Calculated properties

Experiment gives Y2O2S (P-3m1) a band gap of 4.7 eV and a density of 4.86 g/cm³ (trigonal, 293 K). r2SCAN0 gives trigonal Y₂O₂S a theoretical least direct gap of 5.33 eV, a theoretical band gap with spin-orbit coupling of 5.06 eV, a density of 4.93 g/cm³ and an energy above competing phases of -106 meV/atom. r2SCAN+rVV10 gives scandium niobium oxide (ScNb₂O₆) (space group P4₂/mnm) a density of 5.10 g/cm³, an energy above competing phases of 51 meV/atom, a cohesive energy of 7.02 eV/atom and a states at Fermi level of 0.20 per eV per atom. r2SCAN meta-GGA predicts that half-Heusler NbCoSb has a width of the hyperbolic range of photon energy of 0.00 eV, a chroma C* of 7, a lightness L* of 80.3, a redness a* of -7, a yellowness b* of 1 and a least plasma energy over polarisations of 3.02 eV. r2SCAN+rVV10 predicts that the (110) surface of AgHg2AlTe4 (space group I-4) (remark: perhaps lowered by a distortion) has a surface energy of 0.4 J/m2. r2SCAN+D4 gives Sb8Se3 (space group R-3m) a shear modulus of 22 GPa and a Young's modulus of 55 GPa. r2SCAN meta-GGA predicts that BiCu3Mn4O12 (space group Im-3) has an energy of formation of -1.6 eV/atom. r2SCAN meta-GGA gives the (01-1) surface of LiLaNdSbO6 (space group P-1) (remark: perhaps lowered by a distortion) a surface energy of 1.0 J/m2. AMSET, without screening, in r2SCAN with spin-orbit coupling gives BiAlTeO₆ (space group P312) (temperature: 900, carriers: electrons, doping: 19) a mobility of electrons at 900 K by AMSET of 2 cm²/(V s), a Seebeck coefficient with 10¹⁹ electrons per cm³ at 900 K by AMSET of -412 μV/K and a peak power factor with electrons at 900 K by AMSET of 2.3 μW/(cm K²). r2SCAN+rVV10 predicts that niobium vanadium oxide (NbVO₅) (space group Pnma) has a density of 3.24 g/cm³, an energy above competing phases of 19 meV/atom and a cohesive energy of 6.41 eV/atom. r2SCAN with the coupling to phonons gives palladium germanide (Pd₃Ge₄) (space group R3̄m) a Sommerfeld coefficient γ in r2SCAN, with any correction for spin-orbit coupling of 13.35 mJ/(mol K²). Boltzmann equation in the hybrid HSE06 predicts that PbSb2O6-type CaSb₂O₆ (temperature: 300) has a mean lattice thermal conductivity at 300 K by the Boltzmann equation in HSE06 of 12.95 W/(m K), a lattice thermal conductivity in its worst direction at 300 K by the Boltzmann equation in HSE06 of 5.73 W/(m K), a ratio of the best direction's lattice thermal conductivity to the worst's at 300 K by the Boltzmann equation in HSE06 of 2.89, a mean width of the phonons, as a share of their frequency, at 300 K by the Boltzmann equation in HSE06 of 0.84 % and a share of the lattice thermal conductivity that is tunnelling between modes at 300 K by the Boltzmann equation in HSE06 of 1.62 %. r2SCAN meta-GGA predicts that the (1 0 0) surface plane of lithium aluminum sulfide (LiAlS₂) (space group Pna2₁) has a surface energy of 0.7 J/m2. Boltzmann equation in r2SCAN predicts that strontium oxide (SrO₃) (space group Aea2) has a share of the lattice thermal conductivity that is tunnelling between modes at 300 K by the Boltzmann equation in r2SCAN of 11.37 %, a ratio of the lattice thermal conductivity in r2SCAN at 300 K in the best direction to that in the worst of 1.2, a lattice thermal conductivity in r2SCAN at 300 K in the worst direction of 2.20 W/(m K), a mean width of the phonons, as a share of their frequency, in r2SCAN at 300 K of 7.7 % and a mean lattice thermal conductivity at 300 K by the Boltzmann equation in r2SCAN of 2.45 W/(m K). r2SCAN+rVV10 predicts that intermetallic LiSr₃Al (space group Cmcm) has a shear modulus of 14 GPa and a Young's modulus of 33 GPa. Experimentally, CuGaTe2 (I-42d) has a thermal conductivity of 8 W/(m K) (polycrystal, 295 K, laser flash with Dulong-Petit heat capacity). HSE06 hybrid DFT predicts that chalcopyrite CuGaTe₂ (temperature: 300) has a lattice thermal conductivity in its best direction at 300 K by the Boltzmann equation in HSE06 of 10.28 W/(m K), a mean lattice thermal conductivity with one isotope of each element at 300 K by the Boltzmann equation in HSE06 of 10.10 W/(m K), a share of the heat-carrying phonons' scattering that is by four-phonon collisions at 300 K by the Boltzmann equation in HSE06 of 15.2 %, a free path beyond which half of the heat is carried at 300 K by the Boltzmann equation in HSE06 of 159.1 nm, a lattice thermal conductivity along a at 300 K by the Boltzmann equation in HSE06 of 9.73 W/(m K) and a lattice thermal conductivity along b at 300 K by the Boltzmann equation in HSE06 of 9.73 W/(m K). r2SCANh gives cesium lanthanum oxide (CsLaO₂) (space group P6₃/mmc) a theoretical least direct gap of 4.16 eV, a theoretical band gap with spin-orbit coupling of 4.08 eV, a density of 5.99 g/cm³ and an energy above competing phases of -76 meV/atom. r2SCAN meta-GGA gives hafnium nitride (Hf₄N₃) (space group R3̄m) an energy of formation of -1.7 eV/atom. r2SCAN meta-GGA predicts that intermetallic Ti₃NbIr₂ (space group Cmmm) has a width of the hyperbolic range of photon energy of 0.00 eV, a chroma C* of 7, a lightness L* of 84, a redness a* of 0.00, a yellowness b* of 7 and a least plasma energy over polarisations of 3.42 eV. r2SCAN with independent particles and G0W0's gap predicts that magnesium nickel oxide (Mg₃NiO₄) (space group Pm3̄m) (gap: G0W0, wavelength: 248, thickness: 500) has a spread of the onset of absorption between polarisations of 0.00 eV, an absorption coefficient at 248 nm of 81.03 per μm, a limiting solar efficiency of a film 500 nm thick of 0.0 %, an electronic permittivity by independent particles of 3.48 and a Abbe number of 27.7. r2SCAN, with independent particles predicts that iron aluminum silicide (Fe₄AlSi₃) (space group P4/mmm) has a film's extinction coefficient k at 365 nm of 2.40 and a film's refractive index n at 365 nm of 2.33. r2SCAN meta-GGA gives intermetallic MgZr₃Co₈ (space group R3m) a width of the hyperbolic range of photon energy of 0.00 eV, a chroma C* of 2, a lightness L* of 80.2, a redness a* of 2, a yellowness b* of 0.0 and a least plasma energy over polarisations of 2.65 eV. r2SCAN meta-GGA gives C11b HfPd₂ a density of 12.91 g/cm³, an energy above competing phases of 8 meV/atom, a cohesive energy of 5.70 eV/atom and a states at Fermi level of 0.58 per eV per atom. DFT (PBEsol) predicts that intermetallic TiCd (space group P4/nmm) has a density of 7.32 g/cm³, an energy above competing phases of -9 meV/atom and a states at Fermi level of 0.61 per eV per atom. r2SCAN meta-GGA gives hafnium aluminum carbide (Hf₃Al₄C₆) (space group R3̄m) a phonon-limited resistivity at 300 K along the best direction in r2SCAN of 23.74 μΩ cm. r2SCAN meta-GGA gives Ti3Sn7O20 (space group Cmmm) a density of 6.18 g/cm³, an energy above competing phases of 30 meV/atom and a cohesive energy of 5.40 eV/atom. r2SCAN+U, with HSE06's ε∞ predicts that TiV3O9 (space group C2/m) has a static permittivity of 24. r2SCAN meta-GGA predicts that the (1 0 0) surface plane of calcium molybdenum oxide (Ca₃MoO₆) (space group P2₁/c) has a surface energy of 1.0 J/m2. r2SCAN meta-GGA predicts that alpha-Zr₅Si₄ has a volume of 18 Å³/atom. a symmetry test for piezoelectricity gives SrMg2Ga2N4 (space group P4/m) a largest coupling of a longitudinal thickness vibration of 0.0 %, a largest longitudinal piezoelectric strain coefficient of 0.0 pC/N, a size of the longitudinal piezoelectric coefficient d along c of 0.0 pC/N, a largest longitudinal piezoelectric stress coefficient of 0.00 C/m², a largest transverse coefficient e31,f of a clamped film of 0.00 C/m² and a largest longitudinal piezoelectric voltage coefficient of 0.0 mV m/N. r2SCAN meta-GGA predicts that intermetallic Ba₃Au₈ (space group C2/m) has a density of 11.23 g/cm³, an energy above competing phases of 19 meV/atom, a cohesive energy of 3.72 eV/atom and a states at Fermi level of 0.29 per eV per atom. r2SCAN meta-GGA gives C54 TiSi2 (space group Fddd) a resistivity at 300 K of a square wire 8 nm wide in r2SCAN, with any correction for spin-orbit coupling of 22.4 μΩ cm, a Drude lifetime of the electrons at 300 K in r2SCAN, with any correction for spin-orbit coupling of 15.5 fs, a phonon-limited resistivity at 77 K by Ziman's formula in r2SCAN, with any correction for spin-orbit coupling of 0.73 μΩ cm, a plasma energy in r2SCAN, with any correction for spin-orbit coupling of 5.32 eV, a rise of the phonon-limited resistivity with temperature at 300 K of 0.424 % per K and a ratio of the highest to the lowest resistivity by direction in r2SCAN, with any correction for spin-orbit coupling of 1.13. r2SCAN meta-GGA gives CaNb2O4 (space group Pbcm) a lattice thermal conductivity along a at 300 K by the Boltzmann equation in r2SCAN of 34.63 W/(m K), a lattice thermal conductivity along b at 300 K by the Boltzmann equation in r2SCAN of 11.46 W/(m K), a lattice thermal conductivity along c at 300 K by the Boltzmann equation in r2SCAN of 32.09 W/(m K), a free path beyond which half of the heat is carried at 300 K by the Boltzmann equation in r2SCAN of 68.7 nm, a mean lattice thermal conductivity with one isotope of each element at 300 K by the Boltzmann equation in r2SCAN of 26.56 W/(m K) and a share of the heat-carrying phonons' scattering that is by four-phonon collisions at 300 K by the Boltzmann equation in r2SCAN of 3.1 %.